Computed values

GaCu2Y2 (space group C2/c, no. 15) by DFT (LDA) => DOS within ~0.2 eV of E_F 0.765 states/eV per atom
ZnAuLa2Si2 (space group P-6m2, no. 187), neutral gold-site vacancy, 24 atoms per supercell, pure elements as reference by MACE-MPA-0 (machine-learned potential) => E_f 1.95 eV
Co3V (space group Pm-3m, no. 221), palladium dopant on a vanadium site, substitution level 1/8 by optB86b-vdW => DOS within ~0.4 eV of E_F 1.254 states/eV per atom
Pt3Co (space group I4/mmm, no. 139), zinc dopant on a cobalt site, substitution level 1/8 by DFT-r2SCAN => ΔE_sub -0.72 eV
Au2LaGe2 (space group I4/mmm, no. 139) by DFT-HSE06 => DOS within ~0.4 eV of E_F 0.228 states/eV per atom
CoSn2 (cobalt distannide) (space group I4/mcm, no. 140), niobium dopant on a tin site, x_Nb = 6.25% by DFT-r2SCAN => DOS within ~0.4 eV of E_F 0.528 states/eV per atom
Ca2MnO4 (space group Pbam), (010) surface, 9.2 Å film by DFT-PBEsol => surface energy 1.61 J m⁻²
NiMnSe3 (space group R-3, no. 148) by mBEEF (remark: not the ground state) => total magnetic moment per atom 0.98 μ_B/atom
NbTiSe (space group P4/nmm, no. 129) by MS-B86bl (remark: doubtful: it includes the strain energy of another functional's geometry) => E_f -0.74 eV atom⁻¹
AgAlSe2 (silver aluminium diselenide) (space group P-4m2, no. 115), cadmium dopant on a silver site, substitution level 1/8 by r²SCAN+rVV10 => computed largest energy gap near the Fermi level 1.124 eV, computed ε(lowest unoccupied) − ε(highest occupied) 0.000 eV; vs experimental value: undoped AgAlSe2 (I-42d): band gap 2.55 eV
NiCoRu2 (space group P-6m2, no. 187) by PET-OMat-S (machine-learned potential) => elastic constant C44 100.7 GPa, Poisson's ratio (Voigt–Reuss–Hill average) 0.289, longitudinal sound velocity v_l (polycrystalline) 5.993 km/s, isotropic aggregate V_S 3.262 km/s, Debye temperature Θ_D from the average sound velocity 468.4 K
CaPdZn11 (space group P-1) by r²SCAN-L => DOS within ~0.4 eV of E_F 0.327 states/eV per atom